Computed values

According to rev-vdW-DF2, CrNbSe4 (Pmn2_1, No. 31) has a crystal density of 5.970 g/cm³, an average nearest-neighbor distance of 2.515 Å, a unit-cell edge length a of 3.469 Å, a b of 5.910 Å, a c-axis lattice parameter of 12.50 Å and a mean interatomic distance between niobium and its 6 nearest neighbouring atoms of 2.590 Å.
According to DFT-PBE, spinel GeNi2O4 has a crystal density of 5.869 g/cm³, an average nearest-neighbor distance of 1.887 Å, a unit-cell edge length a of 8.315 Å and a mean interatomic distance between germanium and its 4 nearest neighbouring atoms of 1.813 Å. Experimentally, it has a = 8.218 Å (powder XRD).
According to DFT-PBE, YScAlN3 (C2/c, No. 15) has a crystal density of 4.772 g/cm³, an average nearest-neighbor distance of 2.145 Å, a unit-cell edge length a of 5.633 Å, a b of 9.550 Å, a c-axis lattice parameter of 5.616 Å and a ∠(a, c) of the conventional cell of 110.9 degrees.
At the DFT-PBEsol level, GaInO3 (R-3, No. 148) shows a crystal density of 6.896 g/cm³, an average nearest-neighbor distance of 1.988 Å, a unit-cell edge length a of 5.242 Å, a c-axis lattice parameter of 14.12 Å and a mean interatomic distance between gallium and its 6 nearest neighbouring atoms of 2.015 Å.
At the DFT-PBE level, LiCd5Ag6Sn4 (Fmm2, No. 42) shows a crystal density of 8.193 g/cm³, an average nearest-neighbor distance of 2.957 Å, a unit-cell edge length a of 9.575 Å, a b of 12.21 Å, a c-axis lattice parameter of 11.73 Å and a mean interatomic distance between lithium and its 12 nearest neighbouring atoms of 3.070 Å.
According to PBE+D3(BJ), SeS (P2, No. 3) has a crystal density of 3.820 g/cm³, an average nearest-neighbor distance of 2.194 Å, a mean interatomic distance between selenium and its 2 nearest neighbouring atoms of 2.311 Å and a mean interatomic distance between sulfur and its 2 nearest neighbouring atoms of 2.202 Å. In experiments on SeS (phase not stated), the density is 3.056 g/cm³ (273 K).
According to DFT-PBEsol, ordered ScAl0.5Ga1.5 (R-3m, No. 166) has a crystal density of 5.297 g/cm³, an average nearest-neighbor distance of 2.752 Å, a unit-cell edge length a of 5.279 Å, a c-axis lattice parameter of 12.70 Å, a mean interatomic distance between aluminum and its 6 nearest neighbouring atoms of 2.609 Å and a mean interatomic distance between gallium and its 6 nearest neighbouring atoms of 2.629 Å.
At the DFT-PBE level, TaNb2Co8Al (Cm) shows a crystal density of 9.732 g/cm³, an average nearest-neighbor distance of 2.481 Å, a unit-cell edge length a of 8.817 Å, a b of 5.334 Å, a c-axis lattice parameter of 6.799 Å and a ∠(a, c) of the conventional cell of 112.6 degrees.
At the DFT-PBEsol level, Pt4NiPd3Si8 (Pm, No. 6) shows a crystal density of 9.968 g/cm³, an average nearest-neighbor distance of 2.398 Å, a unit-cell edge length a of 5.522 Å, a b of 3.505 Å, a c-axis lattice parameter of 11.90 Å and a ∠(a, c) of the conventional cell of 90.06 degrees.
At the DFT-PBE level, ZnCdTe2 (P-4m2) shows a crystal density of 5.536 g/cm³, an average nearest-neighbor distance of 2.729 Å, a mean interatomic distance between cadmium and its 4 nearest neighbouring atoms of 2.837 Å and a mean interatomic distance between zinc and its 4 nearest neighbouring atoms of 2.692 Å.
According to DFT-r2SCAN, Ti3AlCrN5 (Cm, No. 8) has a crystal density of 5.314 g/cm³, an average nearest-neighbor distance of 2.040 Å, a unit-cell edge length a of 9.807 Å, a b of 2.951 Å, a c-axis lattice parameter of 7.259 Å and a ∠(a, c) of the conventional cell of 119.5 degrees.
At the DFT-r2SCAN level, Sr2HfSnO6 (I4/m, No. 87) shows a crystal density of 7.017 g/cm³, an average nearest-neighbor distance of 2.171 Å, a unit-cell edge length a of 5.717 Å, a c-axis lattice parameter of 8.230 Å, a mean interatomic distance between tin and its 6 nearest neighbouring atoms of 2.057 Å and a mean interatomic distance between hafnium and its 6 nearest neighbouring atoms of 2.060 Å.
According to DFT-PBE, Mg9ZnCd2O12 (C2/m, No. 12) has a crystal density of 4.692 g/cm³, an average nearest-neighbor distance of 2.135 Å, a unit-cell edge length a of 5.320 Å, a b of 9.214 Å, a c-axis lattice parameter of 10.28 Å and a ∠(a, c) of the conventional cell of 99.93 degrees.
According to DFT-PBE, Y4P2SeS2 (P-42m) has a crystal density of 3.421 g/cm³, an average nearest-neighbor distance of 2.703 Å, a unit-cell edge length a of 6.496 Å, a c-axis lattice parameter of 6.451 Å, a mean interatomic distance between selenium and its 4 nearest neighbouring atoms of 2.824 Å and a mean interatomic distance between sulfur and its 4 nearest neighbouring atoms of 2.712 Å.
According to DFT-PBEsol, Ga2Al2PNSb2 (P2, No. 3) has a crystal density of 4.764 g/cm³, an average nearest-neighbor distance of 2.206 Å, a unit-cell edge length a of 5.484 Å, a b of 5.386 Å, a c-axis lattice parameter of 5.687 Å and a ∠(a, c) of the conventional cell of 90.97 degrees.
According to DFT-r2SCAN, Cd3Hg3Be5ZnS12 (P31m, No. 157) has a crystal density of 4.931 g/cm³, an average nearest-neighbor distance of 2.270 Å, a unit-cell edge length a of 6.557 Å, a c-axis lattice parameter of 12.97 Å, a mean interatomic distance between zinc and its 4 nearest neighbouring atoms of 2.388 Å and a mean interatomic distance between beryllium and its 4 nearest neighbouring atoms of 2.212 Å.
At the DFT-PBE level, AlIn (P4/mmm) shows a crystal density of 5.292 g/cm³, an average nearest-neighbor distance of 3.116 Å, a mean interatomic distance between indium and its 12 nearest neighbouring atoms of 3.162 Å and a mean interatomic distance between aluminum and its 12 nearest neighbouring atoms of 3.162 Å.
At the DFT-PBE level, ordered ZnGa0.5Al0.5InO4 (C2/m, No. 12) shows a crystal density of 5.893 g/cm³, an average nearest-neighbor distance of 2.010 Å, a unit-cell edge length a of 10.62 Å, a b of 6.236 Å, a c-axis lattice parameter of 6.066 Å and a ∠(a, c) of the conventional cell of 124.8 degrees.
According to DFT-PBEsol, ordered Cs2.5K0.5TeH (I4/mmm, No. 139) has a crystal density of 4.291 g/cm³, an average nearest-neighbor distance of 3.042 Å, a unit-cell edge length a of 8.149 Å, a c-axis lattice parameter of 11.20 Å, a mean interatomic distance between potassium and its 2 nearest neighbouring atoms of 2.621 Å and a mean interatomic distance between cesium and its 2 nearest neighbouring atoms of 2.905 Å.
At the DFT-PBEsol level, luzonite-type In0.25Ga0.75P (P-43m, No. 215) shows a crystal density of 4.357 g/cm³, an average nearest-neighbor distance of 2.387 Å, a unit-cell edge length a of 5.547 Å, a mean interatomic distance between gallium and its 4 nearest neighbouring atoms of 2.371 Å and a mean interatomic distance between indium and its 4 nearest neighbouring atoms of 2.500 Å.
According to DFT-PBEsol, ordered Al0.25In0.5Ga0.25Te (I222, No. 23) has a crystal density of 6.181 g/cm³, an average nearest-neighbor distance of 2.863 Å, a unit-cell edge length a of 6.861 Å, a b of 8.059 Å, a c-axis lattice parameter of 8.132 Å and a mean interatomic distance between indium and its 4 nearest neighbouring atoms of 3.103 Å.
According to DFT-PBE, TiGe2O6 (C2, No. 5) has a crystal density of 3.313 g/cm³, an average nearest-neighbor distance of 1.767 Å, a unit-cell edge length a of 9.670 Å, a b of 5.104 Å, a c-axis lattice parameter of 5.875 Å and a ∠(a, c) of the conventional cell of 91.56 degrees.
According to DFT-PBE, ordered Ti0.5Zr0.5O2 (P4/nbm, No. 125) has a crystal density of 5.250 g/cm³, an average nearest-neighbor distance of 1.932 Å, a unit-cell edge length a of 5.116 Å, a c-axis lattice parameter of 4.908 Å and a mean interatomic distance between titanium and its 4 nearest neighbouring atoms of 1.877 Å. When Ti0.5Zr0.5O2 (orthorhombic, Pbcn) is measured, the density is 5.15 g/cm³ (theoretical density from unit cell).
According to DFT-PBEsol, BeZn3S3Te (R3m, No. 160) has a crystal density of 4.445 g/cm³, an average nearest-neighbor distance of 2.315 Å and a mean interatomic distance between tellurium and its 4 nearest neighbouring atoms of 2.491 Å.